According to DFT-PBEsol, FeHS2 (space group Cmcm) (remark: doubtful) has an a-axis lattice constant of 3.338 Å, a length of lattice vector b of 14.65 Å, a cell parameter along the c axis of 4.368 Å, a mass density of 3.761 g cm⁻³, an average nearest-neighbor distance ⟨dNN⟩ of 1.919 Å and a shortest H nearest-neighbour distance of 1.624 Å.
According to DFT-PBEsol, Ga4AlAs5 (space group I-4) (-0.8% biaxial strain in the (001) plane) has an a-axis lattice constant of 8.924 Å, a cell parameter along the c axis of 5.732 Å, a mass density of 4.951 g cm⁻³, an average nearest-neighbor distance ⟨dNN⟩ of 2.455 Å, a shortest Ga nearest-neighbour distance of 2.457 Å and a distance from gallium to the furthest atom in its first coordination sphere of 2.459 Å.
At the DFT-PBEsol level, Al2CoRu (space group P4/mmm) (P4/mmm order with 67% unlike pairs) shows an a-axis lattice constant of 2.891 Å, a cell parameter along the c axis of 5.898 Å, a mass density of 7.210 g cm⁻³ and an average nearest-neighbor distance ⟨dNN⟩ of 2.520 Å.
According to DFT-r2SCAN, ordered GeSe0.8Te0.2 (space group C2/m) (at 1.5 GPa) has an a-axis lattice constant of 13.23 Å, a length of lattice vector b of 3.996 Å, a cell parameter along the c axis of 9.783 Å, a mass density of 5.948 g cm⁻³, an average nearest-neighbor distance ⟨dNN⟩ of 2.759 Å and a relative change in volume ΔV/V0 of -2.579 %.
At the rev-vdW-DF2 level, Ge2SbAuTe5 (space group P3m1) shows an a-axis lattice constant of 4.246 Å, a cell parameter along the c axis of 15.89 Å, a mass density of 7.378 g cm⁻³, an average nearest-neighbor distance ⟨dNN⟩ of 2.942 Å, a shortest Ge nearest-neighbour distance of 2.946 Å and a distance from germanium to the furthest atom in its first coordination sphere of 3.011 Å.
At the DFT-r2SCAN level, tetragonal STl (space group I4/mcm) (at 8 GPa) shows an a-axis lattice constant of 7.338 Å, a cell parameter along the c axis of 6.663 Å, a mass density of 8.756 g cm⁻³, an average nearest-neighbor distance ⟨dNN⟩ of 2.692 Å, a shortest Tl nearest-neighbour distance of 2.537 Å and a distance from thallium to the furthest atom in its first coordination sphere of 3.331 Å. Experimentally, STl (TlSe type, I4/mcm) at ambient pressure has a = 7.77, c = 6.79 Å (polycrystal, X-ray diffraction). Experimentally, STl (tetragonal, I4/mcm) at ambient pressure has a density of 7.61 g/cm³.
At the DFT-r2SCAN level, Sn3GeSi2N8 (space group Pm) (at 4 GPa) shows an a-axis lattice constant of 8.012 Å, a length of lattice vector b of 3.148 Å, a cell parameter along the c axis of 8.276 Å, a mass density of 5.409 g cm⁻³, an average nearest-neighbor distance ⟨dNN⟩ of 1.831 Å and a shortest Si nearest-neighbour distance of 1.711 Å.
At the DFT-PBEsol level, Co2PdNi2 (space group R-3m) shows an a-axis lattice constant of 2.538 Å, a cell parameter along the c axis of 30.67 Å, a mass density of 9.953 g cm⁻³, an average nearest-neighbor distance ⟨dNN⟩ of 2.448 Å, a shortest Pd nearest-neighbour distance of 2.538 Å and a distance from palladium to the furthest atom in its first coordination sphere of 2.627 Å.
According to PBE+D3(BJ), HfSe8TaZr2 (space group P2/m) has an a-axis lattice constant of 6.326 Å, a length of lattice vector b of 3.644 Å, a cell parameter along the c axis of 12.12 Å, a mass density of 6.978 g cm⁻³, an average nearest-neighbor distance ⟨dNN⟩ of 2.648 Å and an angle β between the conventional lattice vectors a and c of 90.04 degrees.
According to PBE+D3(BJ), Bi2I2P2Sn (space group R3m) has an a-axis lattice constant of 3.942 Å, a cell parameter along the c axis of 44.46 Å, a mass density of 7.097 g cm⁻³ and an average nearest-neighbor distance ⟨dNN⟩ of 2.923 Å.
At the DFT-PBEsol level, orthorhombic NiSiTi (-1.5% biaxial strain in the (010) plane) shows an a-axis lattice constant of 6.001 Å, a length of lattice vector b of 3.677 Å, a cell parameter along the c axis of 6.848 Å, a mass density of 5.918 g cm⁻³, an average nearest-neighbor distance ⟨dNN⟩ of 2.371 Å and a shortest Si nearest-neighbour distance of 2.281 Å. In experiments on NiSiTi (Pnma), a = 6.139 Å (powder, Guinier X-ray diffraction, on the paper's own axes).
According to DFT-r2SCAN, Mg2Si (space group Fm-3m) has an a-axis lattice constant of 6.338 Å, a mass density of 2.001 g cm⁻³ and an average nearest-neighbor distance ⟨dNN⟩ of 2.744 Å. In the lab, it shows a = 6.35 Å (anti-fluorite, 298 K) and a density of 1.94 g/cm³ (cubic, 298 K).